Calculated properties

When calcium magnesium aluminum selenide (Ca2MgAl2Se6) (P1, No. 1) is calculated with PET-OMat-S (machine-learned potential), the GH is 10.74 GPa, the E_Hill is 28.32 GPa, the highest Γ-point phonon frequency of the simulation cell is 376.1 cm^-1, the VRH Poisson's ratio is 0.318, the polycrystalline longitudinal sound velocity is 3.595 km/s and the aggregate shear-wave velocity VS is 1.856 km/s.
When the V-Fe compound V5Fe (P4/mmm, No. 123) is calculated with HSE06, the calculated band gap is 0.0 eV.
When NbPtIn (F-43m) is calculated with HSE06, the average electron effective mass is 0.18 mₑ.
We ran r2SCAN on CdHgZn2Te2Se2 (Cm, No. 8) and found that its calculated band gap is 0.6 eV.
When CsVOBrCl3 (P1, No. 1) is calculated with r2SCAN, the volumetric mass density is 3.148 g/cm^3, the average nearest-neighbour interatomic distance is 2.271 Å, the cell parameter a is 5.429 Å, the length of lattice vector b is 6.294 Å, the c lattice constant is 7.038 Å and the mean Cl NN distance is 2.275 Å.
When cesium cadmium telluride (Cs2CdTe2) (Ibam, No. 72) is calculated with r2SCAN (remark: doubtful), the directionally averaged hole effective mass (harmonic mean) is 1.457 mₑ.
When the Nb-Ag compound Nb5Ag (Cmmm, No. 65) (uniaxial strain ∥ [100]: -3%) is calculated with PBEsol, the lowest zone-center optical phonon frequency (negative if imaginary) is 103.9 cm^-1.
We ran PBEsol on Sr2Sn4SbAs3 (Cm, No. 8) and found that its aggregate shear-wave velocity VS is 2.267 km/s and its Debye temperature derived from elastic moduli is 245.5 K.
We ran SOGGA on InGaAlBAs4 (I-4, No. 82) (remark: doubtful) and found that its average high-frequency dielectric constant is 13.28 and its isotropically averaged refractive index n(λ → ∞) is 3.644.
When niobium oxide (Nb2O5) (Fdd2, No. 43) is calculated with HSE06, the calculated min. direct gap is 5.593 eV. In the lab, Nb2O5 (orthorhombic T-phase, Pbam) shows a band gap of 3.42 eV (powder, UV-vis spectroscopy).
When francium molybdenum silver bromide (Fr2MoAgBr6) (Fm-3m, No. 225) is calculated with HSE06, the lowest zone-center optical phonon frequency (negative if imaginary) is 28.64 cm^-1.
We ran HSE06 on ThO2 (Fm-3m) (-2.25% uniaxial strain along [111]) and found that its calculated min. direct gap is 6.250 eV. Experimentally, unstrained ThO2 (Fm-3m) has a band gap of 5.75 eV.
When CdSbO2F (P2_1/m, No. 11) is calculated with rVV10, the directionally averaged hole effective mass (harmonic mean) is 0.948 mₑ.
We ran r2SCAN+rVV10 on Fe2PdPtNi4B4 (Amm2) (remark: doubtful: it includes the strain energy of another functional's geometry) and found that its formation enthalpy is -0.1 eV atom⁻¹.
We ran rVV10 on Ni5PTe2 (I4/mmm, No. 139) (lattice parameters set to Ni5AsTe2 values) and found that its density of states N(E) averaged over approximately EF ± 0.2 eV is 0.786 states/eV per atom.
When the Fe-Al-Sn compound Fe3Al2Sn (P-3m1, No. 164) is calculated with r2SCAN (remark: doubtful), the lowest zone-center optical phonon frequency (negative if imaginary) is 21.30 cm^-1.
We ran GLLB-SC on Sr2TeBr2 (R-3m, No. 166) (uniaxial strain ∥ [0001]: +1.5%) and found that its calculated min. direct gap is 5.612 eV.
When lithium silver titanium sulfide (LiAg3TiS4) (P-43m, No. 215) is calculated with PBEsol, the directionally averaged hole effective mass (harmonic mean) is 0.643 mₑ, the GH is 14.72 GPa, the E_Hill is 39.25 GPa, the elastic modulus C11 is 73.19 GPa, the elastic modulus C12 is 22.40 GPa and the elastic modulus C44 is 10.04 GPa.
When hafnium cobalt zinc germanide (Hf2CoZnGe2) (P3m1, No. 156) is calculated with HSE06, the formation enthalpy is -0.4 eV atom⁻¹.
When strontium iridium palladium nitride (Sr2IrPdN2) (Pmmm, No. 47) is calculated with PBEsol, the formation enthalpy is -0.6 eV atom⁻¹.
We ran HSE06 on KNaLiVS4 (I-4, No. 82) (lattice parameters set to KNaLiVSe4 values) and found that its calculated band gap is 2.4 eV.
We ran MACE-MPA-0 (machine-learned potential) on strontium aluminum oxide (SrAl2O4) (Fd-3m, No. 227) and found that its formation enthalpy is -2.9 eV atom⁻¹. Experiment gives SrAl2O4 (P21) a formation enthalpy of -3.4654 eV/atom (298 K).
We ran PET-OMat-S (machine-learned potential) on ZrNi2In3 (P6/mmm) and found that its GH is 47.42 GPa, its E_Hill is 124.2 GPa, its elastic modulus C11 is 149.6 GPa, its elastic modulus C12 is 80.45 GPa, its elastic modulus C13 is 83.78 GPa and its elastic modulus C33 is 188.9 GPa.
When InAlBP3 (Pmn2_1, No. 31) is calculated with HSE06, the calculated band gap is 1.2 eV.
We ran r2SCAN+D3(BJ) on Sc2SiGeS6 (R3, No. 146) and found that its lowest zone-center optical phonon frequency (negative if imaginary) is 106.3 cm^-1.
When strontium niobium oxide (SrNbO3) (R-3c, No. 167) is calculated with mBEEF, the density of states N(E) averaged over approximately EF ± 0.2 eV is 0.267 states/eV per atom.
When calcium hafnium selenide (Ca2HfSe4) (I4/mmm, No. 139) is calculated with r2SCAN (remark: without LO-TO splitting), the highest Γ-point phonon frequency is 258 cm^-1.
When MgPd5 (Cmmm) (+2.4% biaxial strain in the (001) plane) is calculated with EAM (force field) (remark: without LO-TO splitting), the highest Γ-point phonon frequency is 343 cm^-1.
When In2AlSbAs2 (Cm, No. 8) is calculated with rev-vdW-DF2, the average volume per atom is 29 Å³/atom.
When zinc-blende CdS (F-43m) (-0.5% uniaxial strain along [001]) is calculated with Stillinger-Weber (force field), the average volume per atom is 25 Å³/atom. Experiment gives unstrained CdS (F-43m) a volume of 24.81 Å³/atom (diffraction).
When D022 TaNi3 (I4/mmm, No. 139) is calculated with LDA, the density of states N(E) averaged over approximately EF ± 0.2 eV is 0.357 states/eV per atom and the average band velocity magnitude at EF is 4.557 10⁵ m/s.
We ran PET-MAD-S 1.6+D3(BJ) (machine-learned potential) on Ba2SeH2 (P-3m1, No. 164) (under an applied pressure of 8 GPa) and found that its average volume per atom is 23 Å³/atom.